When a Zr_Sn center in Ba2BiO6Sn (Fm-3m, No. 225) (substitution level 1/4) is calculated with r²SCAN, the DOS within ~0.4 eV of EF is 0.147 states/eV per atom.
We ran HISS+SOC on CdGaSbSe (R3m, No. 160) and found that its effective mass of electrons is 0.08 m_e.
We ran SevenNet-0 (machine-learned potential) on a v_Ir^{0} center in IrTa7 (Pm-3, No. 200) (tantalum-rich, 32 atoms/cell) and found that its energy of formation is 2.87 eV.
In the lab, O4Sn3 (P21/c) shows a band gap of 2.61 eV (nanostructure, diffuse reflectance). We ran rVV10 on a Tl_Sn center (3-fold site) in O4Sn3 (P21/c, No. 14) (substitution level 1/12) and found that its calculated width of the largest electronic gap close to EF is 1.851 eV and its calculated E_gap (HOMO-LUMO) is 0.000 eV.
We ran r²SCAN+SOC on a v_Ti^{0} center (site 1 of 2) in C5Ti4Zr2 (R-3m, No. 166) (simulation box of 33 atoms) and found that its DOS within ~0.4 eV of EF is 0.418 states/eV per atom.
When a Ge_Sb center in α-AgMgSb (substitution level 1/8) is calculated with PBEsol, the a-axis length is 9.043 Å, the c-axis length is 12.64 Å, the mean dopant–neighbour distance over the 9 closest atoms is 2.846 Å and the per-atom volume change ΔV/V0 is -1.633 %.
We ran rev-vdW-DF2 on Au substituting for Ag in Pd2AgSe4 (I41/amd) (1 in 4) (remark: doubtful: it includes the strain energy of another functional's geometry) and found that its substitution energy is 0.11 eV.
We ran PBEsol on a (11-20)-oriented film of Al4IrNi2Rh (roughly 8 Å in thickness, a {110} face of the cubic parent, outermost aluminum substituted with cobalt) and found that its net spin moment is 0.54 μ_B/atom.
We ran PBEsol on the Cu4Ge2Ti3(10-10) surface (P-62m, No. 189) (15.9-Å-thick slab) and found that its work function Φ is 3.75 eV.
When Mn3TiV6Zr2 (Immm, No. 71) is calculated with HSE06, the cell volume per atom is 14.0 Å³/atom.
When La4Sn3Y (I4/mcm, No. 140) is calculated with WC, the DOS within ~0.4 eV of EF is 1.116 states/eV per atom.
We ran HSE06 on Cd5Te8Zn3 (P1, No. 1) and found that its calculated band gap Eg is 1.79 eV.
Measurements on LaS2 (phase not stated) find a formation enthalpy of -148.3 kcal/mol (298 K). We ran vdW-DF-cx on monoclinic LaS2 (remark: doubtful: it includes the strain energy of another functional's geometry) and found that its E_form is -2.22 eV/atom.
When a (001)-oriented film of Bi2Pd4Sr (ca. 11 Å thick, in the ordered crystal's own setting, outermost Bi sites occupied by Sb) is calculated with HSE06, the calculated band gap Eg is 0.00 eV.
We ran HSE06 on a v_H^{0} center (2-fold site) in Cu2H3KO10Se2 (C2/m, No. 12) (simulation box of 36 atoms) (remark: doubtful) and found that its calculated width of the largest electronic gap close to EF is 2.841 eV and its net spin magnetisation per cell is 3 μB.
We ran PBEsol on an Al_Co center in CoGa2Ir (P4/mmm, No. 123) (substitution level 1/8) and found that its a-axis length is 2.968 Å, its c-axis length is 5.848 Å, its mean dopant–neighbour distance over the 8 closest atoms is 2.600 Å and its per-atom volume change ΔV/V0 is 1.926 %.